Formula & Symmetry & lab value & Functional & Result \\
\hline
NiPS$_{3}$ & #12 & ordered moment 1.05 μB (monoclinic layered honeycomb, for Ni, quoted from earlier experiment) & optB86b-vdW & m$_{spin}$(Ni) 1.09 μ_B \\
rutile-type FeF$_{2}$ & - & volume 12.16 Å³/atom (diffraction) & optB88-vdW & V/N 12 Å^3/atom \\